Simulation summary

When MgCu2 (Fd-3m) is calculated with HSE06+D3, the volume is 13.7 Å³ per atom. Experimentally, it has a volume of 14.42 Å³/atom (diffraction).

We ran revPBE on Co1 P3 (Im-3) and found that its volume is 14.6 Å³ per atom. When Co1 P3 (Im-3) is measured, the volume is 14.33 Å³/atom (diffraction).

We ran MS2 on La5 Si3 (I4/mcm) and found that its volume is 27.3 Å³ per atom. In experiments on La5 Si3 (I4/mcm), the volume is 28.05 Å³/atom (diffraction).

We ran PBE on filled skutterudite EuRu4Sb12 and found that its volume is 24.4 Å³ per atom.

We ran PBE+D3 on C40 NbSi2 (P6222) and found that its volume is 14.2 Å³ per atom. In the lab, it shows a volume of 14.60 Å³/atom (diffraction).

When Na2Mg(CO3)2 (R-3) is calculated with BLYP, the volume is 11.1 Å³ per atom. As measured, it has a volume of 10.54 Å³/atom (diffraction).

When pyrite-type ZnS2 is calculated with LDA, the volume is 16.5 Å³ per atom.

When cooperite (PtS) is calculated with PBE+D3, the volume is 18.4 Å³ per atom. Experiment gives it a volume of 18.36 Å³/atom (diffraction).

When Bi2 Cd1 S4 (C2/m) is calculated with HSE06+D3, the volume is 23.3 Å³ per atom.

We ran optB88-vdW on Au1 Hf1 (P4/nmm) and found that its volume is 19.5 Å³ per atom.

We ran PBE on As2O5 (P212121) and found that its volume is 12.8 Å³ per atom. In the lab, it shows a volume of 12.07 Å³/atom (diffraction).

We ran LAK on half-Heusler ZrCoSb (F-43m) and found that its volume is 19.4 Å³ per atom.